1. CsCl-type rhodium aluminide, at 15 GPa: PET-MAD-S 1.6 (machine-learned potential) volume 12.3 Å³/atom
2. Sn2S3Se [P3m1], +0.75% shear strain between [11-20] and [1-100]: MACE-MPA-0+D3(BJ) (machine-learned potential) total energy per atom referenced to zero strain 0.168 meV atom⁻¹, τ 0.307 GPa
3. hexagonal AlBNAs [P-6m2]: PET-MAD-S 1.6+D3(BJ) (machine-learned potential) K_0 75 GPa
4. tetragonal strontium tin oxide [I4/mcm], +1.5% biaxial strain in the (100) plane: r2SCAN volume 13.6 Å³/atom; vs lab value: unstrained SrSnO3 (Pnma): volume = 13.07 Å³/atom (diffraction)
5. SnGeSi2O8 [Cmm2], +1.2% uniaxial strain along [100]: MACE-MPA-0+D3(BJ) (machine-learned potential) volume 9.4 Å³/atom
6. GaAlSb2 [P3m1]: PBEsol (remark: doubtful: the gap is so narrow that the bands may be crossed or inverted) calculated E_gap 0.03 eV
7. TaNb3P4 [Pmm2]: SCAN (remark: doubtful: the k-mesh, or the interpolation on it, may be too coarse) electronic density of states near the Fermi level (within about 0.2 eV) 0.103 states/eV per atom
8. monoclinic LuScTa2O8 [P2]: PBEsol formation energy -3.29 eV/atom
9. orthorhombic TiF2Br2 [Cmmm], -2% biaxial strain in the (010) plane: LDA total energy per atom referenced to zero strain 11.06 meV atom⁻¹, average in-plane normal stress (+ tensile, − compressive) -4.093 GPa
10. monoclinic Cd2Cu2S3Se [Cm]: PBEsol formation energy -0.32 eV/atom
11. NbSSe [P-3m1], P-3m1 order with 10% unlike pairs: PBE (remark: doubtful) electronic density of states near the Fermi level (within about 0.4 eV) 0.679 states/eV per atom
12. monoclinic palladium diarsenide [C2/c]: PET-OMat-S (machine-learned potential) lowest ω_opt(Γ) (< 0 if imaginary) 70.56 cm^-1
13. orthorhombic LISe: LDA direction-averaged hole mass m_h (harmonic mean) 0.467 m0
14. tetragonal lead titanium oxide [P4mm], -1% biaxial strain in the (001) plane: PBE calculated direct band gap 2.450 eV
15. rhombohedral Zr3TiN4 [R-3m], -2% biaxial strain in the (0001) plane: PBEsol lattice strain Δd/d_0 of the (0001) planes 1.678 %
16. triclinic Ba2Ni2VF12 [P-1]: PBE+U lattice parameter a 5.371 Å, cell length b 7.148 Å, c 7.480 Å
17. tetragonal BaCaTi2O6 [P4/mmm], +2% uniaxial strain along [001], other dimensions held: PBEsol mean NN distance 2.127 Å, d_min(Ti–first shell) 1.960 Å, largest Ti–ligand distance in the first coordination shell 1.990 Å
18. orthorhombic SnGeSeTe [Pmc2_1], +1% biaxial strain in the (100) plane: rev-vdW-DF2 volume 28.2 Å³/atom
19. trigonal MnZnO2 [P3m1]: PBEsol volume 12.5 Å³/atom
20. CuPt-ordered InGaP2 [R3m]: PBEsol volume 22.7 Å³/atom
21. alpha-trisilicon tetranitride [P31c], -2.4% uniaxial strain along [11-20]: PET-OMat-S (machine-learned potential) volume 10.5 Å³/atom; vs lab value: unstrained Si3N4 (P31c): volume = 10.49 Å³/atom (diffraction)
22. tetragonal NaMo2O4 [I4_1/amd]: PBEsol formation energy -1.69 eV/atom
23. YPbPS [P4/mmm]: PBE lowest ω_opt(Γ) (< 0 if imaginary) 60.44 cm^-1
24. monoclinic NbWTi2O8 [Pm], -1.5% biaxial strain in the (001) plane: RPBE electronic density of states near the Fermi level (within about 0.4 eV) 0.403 states/eV per atom